Computed values

copper disulfide (CuS₂) in P6₃/mmc, no. 194 was studied in PBE+D3(BJ), where its energy relative to the Pa-3 structure equals 299.0 meV/atom.
Within rigid-ion Morse (force field), monoclinic ZrO2 in P21/c (at 4 GPa) is found to have a volume of 12 Å³/atom. Measurements on ZrO2 (P21/c) at ambient pressure find a volume of 11.70 Å³/atom (diffraction).
TaNbC2 in P-6m2 was studied in PET-OMat-S (machine-learned potential), where its volume equals 13 Å³/atom.
Within PBEsol, Ge3 S2 Se3 Sn3 Te1 in Amm2, no. 38 is found to have a volume of 24 Å³/atom.
Within LDA, Mg4 N4 Re1 in P4̄3m, no. 215 is found to have a density of states within about 0.2 eV of the Fermi level of 0.883 states/eV per atom and a largest spin moment on one atom of 0.032 μB.
Within LDA, a two-dimensional structure of tungsten telluride (WTe₂) is found to have a calculated band gap of 1.2 eV.
Within LDA, cubic Laves phase TaCo₂ (on the lattice of ZrCo2) is found to have a density of states within about 0.2 eV of the Fermi level of 1.537 states/eV per atom, a spin polarisation near the Fermi level of -11.62 % and a largest spin moment on one atom of 0.240 μB.
Within SCAN, Heusler Li₂NaSb is found to have a volume of 20 Å³/atom.